Computed values

Task: estimate the r²SCAN result for rhombohedral ScGaO3 (R32).
Answer: elastic stiffness coefficient c33 307.5 GPa, elastic stiffness coefficient c44 83.28 GPa, ν_VRH 0.311, longitudinal acoustic velocity (polycrystalline average) 8.061 km s⁻¹, vt (polycrystal) 4.218 km s⁻¹ and elastic Debye temperature θD 638.2 K

Task: estimate the LDA result for rhombohedral GeBi2Se4 (R-3m).
Answer: elastic stiffness coefficient c33 78.11 GPa, elastic stiffness coefficient c44 24.92 GPa, ν_VRH 0.353, longitudinal acoustic velocity (polycrystalline average) 3.219 km s⁻¹, vt (polycrystal) 1.532 km s⁻¹ and elastic Debye temperature θD 177.2 K

Task: estimate the GGA-PBE result for trigonal Cu2ScAlO4 (P-3m1).
Answer: elastic stiffness coefficient c33 434.1 GPa and elastic stiffness coefficient c44 28.43 GPa

Q: What does GGA-PBEsol give for hexagonal Li2MgGa (P63/mmc)?
A: The elastic stiffness coefficient c33 is 60.56 GPa, the elastic stiffness coefficient c44 is 5.12 GPa and the ν_VRH is 0.324.

Q: What does PBE+D3(BJ) give for rhombohedral CdHfBr6 (R3)?
A: The elastic stiffness coefficient c33 is 20.48 GPa, the elastic stiffness coefficient c44 is 4.81 GPa and the ν_VRH is 0.266.

Q: What does GGA-PBEsol give for wurtzite CdSe (P63mc)?
A: The elastic stiffness coefficient c33 is 82.38 GPa, the elastic stiffness coefficient c44 is 12.69 GPa, the ν_VRH is 0.370, the longitudinal acoustic velocity (polycrystalline average) is 3.576 km s⁻¹, the vt (polycrystal) is 1.623 km s⁻¹ and the elastic Debye temperature θD is 178.8 K.
When it is measured, the C33 is 84.3 GPa, the C44 is 13.15 GPa (single crystal, 298 K), the Poisson's ratio is 0.37, the longitudinal speed of sound is 3.68 km/s (polycrystal, 295 K, ultrasonic pulse-echo), the transverse speed of sound is 1.54 km/s (single crystal, 300 K, piezoelectrically active shear mode) and the Debye temperature is 180 K.

Task: estimate the r²SCAN+rVV10 result for alpha-tin(II) oxide (P4/nmm).
Answer: elastic stiffness coefficient c33 41.67 GPa, elastic stiffness coefficient c44 33.04 GPa and ν_VRH 0.228

Task: estimate the r²SCAN result for trigonal Cu2InAlO4 (P-3m1).
Answer: elastic stiffness coefficient c33 465.6 GPa and elastic stiffness coefficient c44 27.48 GPa

Q: What does r²SCAN give for hexagonal BaAgAs (P63/mmc)?
A: The elastic stiffness coefficient c33 is 70.85 GPa, the elastic stiffness coefficient c44 is 28.97 GPa, the ν_VRH is 0.234, the longitudinal acoustic velocity (polycrystalline average) is 3.856 km s⁻¹, the vt (polycrystal) is 2.273 km s⁻¹ and the elastic Debye temperature θD is 246.9 K.

Q: What does PBEsol+D3(BJ) give for wurtzite AlN (P63mc) (at 10 GPa)?
A: The elastic stiffness coefficient c33 is 381.4 GPa and the elastic stiffness coefficient c44 is 115.0 GPa.
Measurements on AlN (P63mc) at ambient pressure find a C33 of 390 GPa and a C44 of 118 GPa.

Task: estimate the GGA-PBE result for tetragonal germanium(IV) selenide (GeSe2) (I-42d).
Answer: elastic stiffness coefficient c33 29.76 GPa, elastic stiffness coefficient c44 15.76 GPa, ν_VRH 0.220, longitudinal acoustic velocity (polycrystalline average) 2.585 km s⁻¹, vt (polycrystal) 1.550 km s⁻¹ and elastic Debye temperature θD 165.0 K

Task: estimate the GGA-PBEsol result for Hf3GeO8 (R-3).
Answer: elastic stiffness coefficient c33 459.1 GPa, elastic stiffness coefficient c44 101.0 GPa, ν_VRH 0.325, longitudinal acoustic velocity (polycrystalline average) 6.407 km s⁻¹, vt (polycrystal) 3.263 km s⁻¹ and elastic Debye temperature θD 495.8 K

Q: What does GGA-PBE give for trigonal SnSi5 (P31m)?
A: The elastic stiffness coefficient c33 is 177.3 GPa and the elastic stiffness coefficient c44 is 40.43 GPa.

Q: What does PBE+D3 give for rhombohedral LiSbTe2 (R-3m)?
A: The elastic stiffness coefficient c33 is 58.35 GPa, the elastic stiffness coefficient c44 is 21.66 GPa, the ν_VRH is 0.244, the longitudinal acoustic velocity (polycrystalline average) is 3.477 km s⁻¹, the vt (polycrystal) is 2.023 km s⁻¹ and the elastic Debye temperature θD is 219.6 K.

Q: What does GGA-PBEsol give for trigonal Cu2InGaO4 (P-3m1)?
A: The elastic stiffness coefficient c33 is 413.7 GPa and the elastic stiffness coefficient c44 is 22.59 GPa.

Q: What does GGA-PBEsol give for CsKMgSe2 (P-4m2)?
A: The elastic stiffness coefficient c33 is 45.34 GPa, the elastic stiffness coefficient c44 is 6.99 GPa, the ν_VRH is 0.345, the longitudinal acoustic velocity (polycrystalline average) is 3.247 km s⁻¹, the vt (polycrystal) is 1.580 km s⁻¹ and the elastic Debye temperature θD is 163.9 K.

Task: estimate the GGA-PBE result for trigonal Al2NAs (P3m1) (on the lattice of Al2NP).
Answer: elastic stiffness coefficient c33 248.5 GPa, elastic stiffness coefficient c44 38.58 GPa, ν_VRH 0.348, longitudinal acoustic velocity (polycrystalline average) 6.885 km s⁻¹, vt (polycrystal) 3.323 km s⁻¹ and elastic Debye temperature θD 448.4 K

Task: estimate the GGA-PBE result for tetragonal AgTl (P4/mmm).
Answer: elastic stiffness coefficient c33 46.75 GPa, elastic stiffness coefficient c44 4.32 GPa, ν_VRH 0.456, longitudinal acoustic velocity (polycrystalline average) 2.039 km s⁻¹, vt (polycrystal) 0.583 km s⁻¹ and elastic Debye temperature θD 68.75 K

Q: What does GGA-PBEsol give for tetragonal Th2SbO2I (P4mm) (on the lattice of Th2AsO2I)?
A: The elastic stiffness coefficient c33 is 80.00 GPa, the elastic stiffness coefficient c44 is 73.74 GPa, the ν_VRH is 0.221, the longitudinal acoustic velocity (polycrystalline average) is 3.999 km s⁻¹, the vt (polycrystal) is 2.394 km s⁻¹ and the elastic Debye temperature θD is 286.0 K.

Task: estimate the GGA-PBEsol result for wurtzite GaAs (P63mc).
Answer: elastic stiffness coefficient c33 141.9 GPa and elastic stiffness coefficient c44 33.49 GPa

Q: What does GFN1-xTB (tight binding) give for rhombohedral ordered Si0.5Ge0.5 (R3)?
A: The elastic stiffness coefficient c33 is 152.3 GPa and the elastic stiffness coefficient c44 is 30.35 GPa.

Q: What does GGA-PBE give for rhombohedral MgIn2As2 (R-3m)?
A: The elastic stiffness coefficient c33 is 95.35 GPa and the elastic stiffness coefficient c44 is 17.77 GPa.

Task: estimate the r²SCAN+D3(BJ) result for hexagonal gallium monophosphide (GaP) (P63mc) (on the lattice of InP).
Answer: elastic stiffness coefficient c33 88.34 GPa, elastic stiffness coefficient c44 36.72 GPa, ν_VRH -0.008, longitudinal acoustic velocity (polycrystalline average) 4.913 km s⁻¹, vt (polycrystal) 3.488 km s⁻¹ and elastic Debye temperature θD 383.2 K
Experiment gives unstrained GaP (F-43m) a Poisson's ratio of 0.244 (isotropic average of measured elastic constants), a longitudinal speed of sound of 6.32 km/s (298 K) and a transverse speed of sound of 3.75 km/s. Experiment gives unstrained GaP (zincblende, F-43m) a Debye temperature of 456 K.

Q: What does r²SCAN+D3(BJ) give for trigonal Mg2AsCl (P3m1)?
A: The elastic stiffness coefficient c33 is 99.43 GPa and the elastic stiffness coefficient c44 is 6.33 GPa.

Task: estimate the LDA result for WSSe (R3m).
Answer: elastic stiffness coefficient c33 61.69 GPa, elastic stiffness coefficient c44 26.79 GPa and ν_VRH 0.199

Q: What does GGA-PBEsol give for hexagonal GaTaC2 (P63mc)?
A: The elastic stiffness coefficient c33 is 279.6 GPa, the elastic stiffness coefficient c44 is 40.30 GPa, the ν_VRH is 0.330, the longitudinal acoustic velocity (polycrystalline average) is 5.375 km s⁻¹, the vt (polycrystal) is 2.708 km s⁻¹ and the elastic Debye temperature θD is 380.7 K.

Q: What does GGA-PBE give for trigonal tin(IV) oxide (SnO2) (P3221)?
A: The elastic stiffness coefficient c33 is 43.87 GPa, the elastic stiffness coefficient c44 is 6.01 GPa, the ν_VRH is 0.368, the longitudinal acoustic velocity (polycrystalline average) is 2.229 km s⁻¹, the vt (polycrystal) is 1.020 km s⁻¹ and the elastic Debye temperature θD is 130.7 K.
In experiments on SnO2 (P42/mnm), the Poisson's ratio is 0.29 (single crystal, Voigt-Reuss-Hill average of ultrasonic elastic constants) and the longitudinal speed of sound is 7.05 km/s. In experiments on SnO2 (cassiterite, P42/mnm), the transverse speed of sound is 3.4 km/s (mean value for mineral). In experiments on SnO2 (rutile, P42/mnm), the Debye temperature is 563 K.

Task: estimate the PBE+D3(BJ) result for wurtzite indium monophosphide (P63mc).
Answer: elastic stiffness coefficient c33 127.3 GPa and elastic stiffness coefficient c44 25.11 GPa

Q: What does r²SCAN give for wurtzite beryllium selenide (P63mc)?
A: The elastic stiffness coefficient c33 is 184.7 GPa and the elastic stiffness coefficient c44 is 46.66 GPa.

Q: What does GGA-PBEsol give for rhombohedral TiSiC2 (R3m)?
A: The elastic stiffness coefficient c33 is 372.4 GPa, the elastic stiffness coefficient c44 is 23.64 GPa and the ν_VRH is 0.348.

Q: What does GGA-PBEsol give for rhombohedral YInGa2O6 (R3)?
A: The elastic stiffness coefficient c33 is 226.9 GPa, the elastic stiffness coefficient c44 is 63.20 GPa, the ν_VRH is 0.332, the longitudinal acoustic velocity (polycrystalline average) is 6.501 km s⁻¹, the vt (polycrystal) is 3.259 km s⁻¹ and the elastic Debye temperature θD is 481.1 K.

Q: What does GGA-PBE give for Sr4P2O (I4/mmm) (on the lattice of Sr4As2O)?
A: The elastic stiffness coefficient c33 is 77.55 GPa, the elastic stiffness coefficient c44 is 26.17 GPa, the ν_VRH is 0.207, the longitudinal acoustic velocity (polycrystalline average) is 4.734 km s⁻¹, the vt (polycrystal) is 2.878 km s⁻¹ and the elastic Debye temperature θD is 311.7 K.